* Br5 Cs2 In1 in P4/mmm: PBEsol volume per atom 39.8 Å^3/atom
* Ga2 Mg2 S5 in P-3m1: BEEF-vdW volume per atom 21.2 Å^3/atom
* BeZn3At8 in C2: HSE06+D3 volume per atom 42.3 Å^3/atom
* HgAlSF in P3m1: PET-MAD-S 1.6+D3(BJ) (machine-learned potential) volume per atom 23.0 Å^3/atom
* antifluorite Li2Te in Fm-3m: r2SCAN volume per atom 23.0 Å^3/atom [expt.: volume 22.93 Å³/atom (diffraction)]
* In2 P1 Sb1 in Cm: PBEsol volume per atom 29.7 Å^3/atom
* O3 Sr1 Zr1 in R-3: r2SCAN volume per atom 15.0 Å^3/atom [expt.: O3 Sr1 Zr1 (Pnma): volume 13.79 Å³/atom (diffraction)]
* S1 Te1 W1 in R3m: LDA volume per atom 20.4 Å^3/atom
* Hf1 Pt2 Se5 Te1 in P3m1, (0001) plane strained biaxially by -0.8%: rVV10 volume per atom 24.2 Å^3/atom
* ZrTiN2 in R-3m: PBEsol volume per atom 10.6 Å^3/atom
* LuScAu2O6 in P2/m: PET-MAD-S 1.6 (machine-learned potential) volume per atom 13.5 Å^3/atom
* Hf1 Si1 Ti1 in P4/nmm, [110] axis strained uniaxially by +1.6%: r2SCAN+SOC volume per atom 17.2 Å^3/atom
* Ga7As6Sb in R3m: PBEsol volume per atom 23.5 Å^3/atom
* Pb1 Se5 Sn4 in R-3m: vdW-DF2 volume per atom 31.5 Å^3/atom
* Pb2SnSTe2 in Imm2: PBE0 volume per atom 31.2 Å^3/atom
* WVPd4 in P4/mmm: PBEsol volume per atom 14.3 Å^3/atom
* Ca2 Mn1 O3 in Immm: CHGNet 0.3.0 (machine-learned potential) volume per atom 13.7 Å^3/atom
* YGdAl4 in F-43m: PBEsol volume per atom 19.9 Å^3/atom
* Cr1 N3 Sc2 in C2/m: PET-OMat-S (machine-learned potential) volume per atom 10.7 Å^3/atom
* antiperovskite Co₃CuN: LDA volume per atom 9.8 Å^3/atom
* Al1 In1 N2 in R-3m, at 12 gigapascals: r2SCAN volume per atom 9.9 Å^3/atom
* I6 Li2 Zr1 in R-3: HSE06+D3 volume per atom 35.0 Å^3/atom
* Ag1 Pt3 Ru2 in P4/mmm: r2SCAN volume per atom 15.0 Å^3/atom
* Bi2 K1 Rb1 S4 in C2: PET-OMAD-S (machine-learned potential) volume per atom 30.4 Å^3/atom
* Ag3 Au2 in Immm: LDA volume per atom 16.2 Å^3/atom
* Ca1 Ru1 Y2 in P4/mmm: LAK volume per atom 29.7 Å^3/atom
* Al4 In2 N3 Sb3 in P3m1: r2SCAN volume per atom 20.7 Å^3/atom
* Pb1 S2 Sn1 in C2/m: PET-OMat-S (machine-learned potential) volume per atom 26.0 Å^3/atom
* Mg1 Pb3 Sn1 Te5 in R3m: B3LYP volume per atom 34.5 Å^3/atom
* Al1 As2 B3 Sb2 in Cm: PET-OMAD-S (machine-learned potential) volume per atom 17.8 Å^3/atom
* Cl6 Cs2 Zr1 in P-3m1, [1-100] axis strained uniaxially by +1%: r2SCAN+D3(BJ)+SOC volume per atom 30.5 Å^3/atom [expt.: unstrained Cl6 Cs2 Zr1 (Fm-3m): volume 31.31 Å³/atom (diffraction)]
* Mg3 N6 Ti2 Zr1 in C2/m: PBEsol volume per atom 10.2 Å^3/atom